Simulation summary

PBE gives a RbC8(10-10) slab (P6/mmm, #191) (17.2 Å film) a surface energy of 2.34 J/m².
r2SCAN gives an InAlAsBi(11-20) slab (R3m, #160) (20.1 Å film) a mean distance to the nearest neighbour of 2.570 Å, a distance between the film's outermost nuclei of 18.50 Å and a shortest distance between two atoms of 2.411 Å.
PBEsol predicts that the (10-10) surface of PtCrSb2 (P-3m1) (14.3 Å film) has a mean distance to the nearest neighbour of 2.700 Å, a distance between the film's outermost nuclei of 12.93 Å and a shortest distance between two atoms of 2.664 Å.
PBEsol predicts that a thin (100)-oriented layer of TiSi2 (about 7 Å thick, with Hf for the outermost Ti) has a work function of 3.74 eV.
PBEsol gives a zinc-blende GaAs(110) slab (16.1 Å film) an ionization potential of 4.93 eV. Experimentally, it has an ionisation energy of 5.47 eV ((110) face).
PBEsol predicts that a chalcopyrite MgGeP2(110) slab (8.2 Å film) has an ionization potential of 5.41 eV.
MACE-MPA-0 (machine-learned potential) predicts that neutral Sc on the Cu site in CsCl-type ScCu (32-atom cell, Cu-rich) has a defect formation energy of 2.07 eV.
PBEsol predicts that a MnCoP(010) slab (Pnma, #62) (6.8 Å film) has a density of states within about 0.2 eV of the Fermi level of 0.666 states/eV per atom, a spin polarisation near the Fermi level of -15.02 % and a largest spin moment on one atom of 3.003 μB.